Task: estimate the optPBE-vdW result for LuH<sub>2</sub>Br (R-3m).
Answer: elastic modulus C<sub>13</sub> 7.78 GPa, elastic modulus C<sub>33</sub> 41.59 GPa, elastic modulus C<sub>44</sub> 7.55 GPa and ν (Hill average) 0.261

Q: What does MACE-MPA-0 (machine-learned potential) give for CsAg₂RhCl₆ (R3̄)?
A: The B<sub>0</sub> is 17 GPa.

Task: estimate the PBEsol result for ZnTiF<sub>6</sub> (zinc fluorotitanate) (Fm-3m) (+1.5% (001) biaxial strain).
Answer: lowest Γ-point phonon frequency excluding acoustic modes (imaginary reported as negative) 28.84 1/cm, ⟨ε<sub>∞</sub>⟩ 2.497, static refractive index n(0) averaged over directions 1.580 and double refraction (n<sub>e</sub> − n<sub>o</sub>) -0.003

Task: estimate the HSEsol result for MnAlGe (Pnma).
Answer: V/N 12.4 Å³ per atom
As measured, MnAlGe (P4/nmm) has a volume of 15.15 Å³/atom (diffraction).

Task: estimate the HISS result for RbAu<sub>3</sub>Si (R3m) (+0.5% (11-20) biaxial strain).
Answer: calculated band-gap energy 0.25 eV

Task: estimate the rSCAN result for Nb<sub>3</sub>MoCo<sub>2</sub> (Fmm2).
Answer: electronic DOS in a window of about ±0.2 eV centered on the Fermi energy 0.880 states/eV per atom

Task: estimate the PET-OMat-S (machine-learned potential) result for Ba<sub>2</sub>Ru<sub>2</sub>RhAuB<sub>4</sub> (C222).
Answer: lowest Γ-point phonon frequency excluding acoustic modes (imaginary reported as negative) 62.35 1/cm

Task: estimate the rVV10 result for NbSnS<sub>2</sub>Se<sub>2</sub> (P-3m1) (-1.2% (0001) biaxial strain).
Answer: electronic DOS in a window of about ±0.2 eV centered on the Fermi energy 0.395 states/eV per atom, E<sub>strain</sub> 2.969 meV per atom and avg. in-plane stress (+ = tension) -1.759 GPa

Q: What does r2SCAN give for Ag2Al2S3Te (C2)?
A: The electron band mass is 0.23 mₑ.

Task: estimate the PBEsol+DMFT result for NbRuGe (P-6m2).
Answer: largest long-lived d-shell local moment in the paramagnetic state 0.049 μ_B, largest equal-time local magnetic moment of any d shell 1.732 μ_B and quasiparticle mass renormalization 1.121

Q: What does PBEsol give for Pt<sub>2</sub>RhCu<sub>3</sub> (P4/mmm)?
A: The ΔH<sub>f</sub> is -0.01 eV per atom.

Task: estimate the GFN1-xTB (tight binding) result for ordered In<sub>0.25</sub>Al<sub>0.25</sub>Ga<sub>0.5</sub>P<sub>0.75</sub>As<sub>0.25</sub> (Pm).
Answer: highest phonon frequency at q = 0 for the cell used in the calculation 384.2 1/cm and alloy formation enthalpy from the Amm2 parent compounds InGa<sub>3</sub>P<sub>3</sub>As and InAl<sub>3</sub>P<sub>3</sub>As -28.41 meV per atom

Task: estimate the SevenNet-l3i5 (machine-learned potential) result for SrZnO<sub>2</sub> (strontium zincate) (P4/mmm).
Answer: elastic modulus C<sub>44</sub> 35.16 GPa, ν (Hill average) 0.282, aggregate compressional wave velocity V<sub>P</sub> 5.498 km s⁻¹, polycrystalline transverse sound velocity 3.031 km s⁻¹ and Debye temperature from elastic constants 415.5 K

Task: estimate the r2SCAN result for Sr2Ag2PAs (P-6m2).
Answer: direction-averaged hole mass m<sub>h</sub> (harmonic mean) 0.069 mₑ

Task: estimate the PBEsol result for Cs<sub>4</sub>TlBr<sub>5</sub> (I4) (+0.5% (001) biaxial strain).
Answer: lowest Γ-point phonon frequency excluding acoustic modes (imaginary reported as negative) 29.09 1/cm, ⟨ε<sub>∞</sub>⟩ 2.965, static refractive index n(0) averaged over directions 1.722 and double refraction (n<sub>e</sub> − n<sub>o</sub>) -0.002

Q: What does r2SCAN give for ordered NaBr<sub>0.2</sub>I<sub>0.8</sub> (I4/mmm)?
A: The ΔH<sub>f</sub> is -1.65 eV per atom.

Task: estimate the PBEsol+SOC result for Li<sub>3</sub>CrMo<sub>2</sub>O<sub>6</sub> (C2/m) (remark: not the ground state).
Answer: total magnetic moment per atom 0.15 Bohr magnetons per atom

Q: What does HISS+SOC give for BaTlSe<sub>6</sub>I (P-6m2) (remark: doubtful)?
A: The electronic DOS in a window of about ±0.2 eV centered on the Fermi energy is 0.248 states/eV per atom.

Task: estimate the v2-sregTM result for CaBi2ZrO6 (R3) (at 1.5 GPa).
Answer: calculated band-gap energy 3.28 eV

Q: What does SCAN+rVV10 give for BaHfSe<sub>3</sub> (R-3c)?
A: The V/N is 27.6 Å³ per atom.

Q: What does HSEsol give for Sn2CGe (P63mc)?
A: The lowest Γ-point phonon frequency excluding acoustic modes (imaginary reported as negative) is 39.80 1/cm.

Task: estimate the r2SCAN result for HfPt2Ga (P63/mmc) (+0.75% biaxial strain in the (11-20) plane).
Answer: (11-20) out-of-plane strain -0.731 %

Q: What does MS2 give for Al<sub>3</sub>Co<sub>4</sub>Si<sub>4</sub> (I-43m)?
A: The ΔH<sub>f</sub> is -0.03 eV per atom.

Q: What does HSE03+SOC give for TiAgZnAl (F-43m)?
A: The electronic DOS in a window of about ±0.2 eV centered on the Fermi energy is 0.456 states/eV per atom and the mean Fermi speed is 3.852 10⁵ m/s.

Task: estimate the HSE06 result for AgGaS2 (I-42d) (on the lattice of AgInS2).
Answer: calculated minimum vertical band gap 1.884 eV
As measured, unstrained AgGaS2 (chalcopyrite, I-42d) has a band gap of 2.63 eV (direct).

Q: What does r2SCAN give for Mg<sub>2</sub>PbS<sub>3</sub> (P-3m1)?
A: The a-axis lattice constant is 3.833 Å, the lattice parameter c is 9.669 Å, the theoretical density is 4.751 g/cc and the mean nearest-neighbour distance is 2.686 Å.

Q: What does vdW-DF-C09 give for Cu3Rh2Pt (P3m1) (on the lattice of Ru3Rh2Pt)?
A: The total magnetic moment per atom is 0.00 Bohr magnetons per atom.

Q: What does r2SCAN+rVV10 give for MgThIBr<sub>5</sub> (Cm)?
A: The direction-averaged hole mass m<sub>h</sub> (harmonic mean) is 2.010 mₑ.

Task: estimate the r2SCANh+SOC result for ordered CsSnBr<sub>0.5</sub>Cl<sub>2.5</sub> (Cm).
Answer: calculated minimum vertical band gap 3.511 eV

Q: What does r2SCAN+D3(BJ) give for Hf<sub>3</sub>S<sub>2</sub>SeTe<sub>3</sub> (R3) (-3% (0001) biaxial strain) (remark: without LO-TO splitting)?
A: The highest optical phonon frequency at Γ is 298 1/cm.

Task: estimate the r2SCAN+SOC result for Mg<sub>5</sub>ZnSe<sub>2</sub>Te<sub>4</sub> (P3m1).
Answer: electron band mass 0.18 mₑ

Task: estimate the MS-B86bl result for TaPd<sub>2</sub>P<sub>2</sub> (P-3m1) (keeping the ZrPd<sub>2</sub>P<sub>2</sub> lattice).
Answer: electronic DOS in a window of about ±0.2 eV centered on the Fermi energy 0.500 states/eV per atom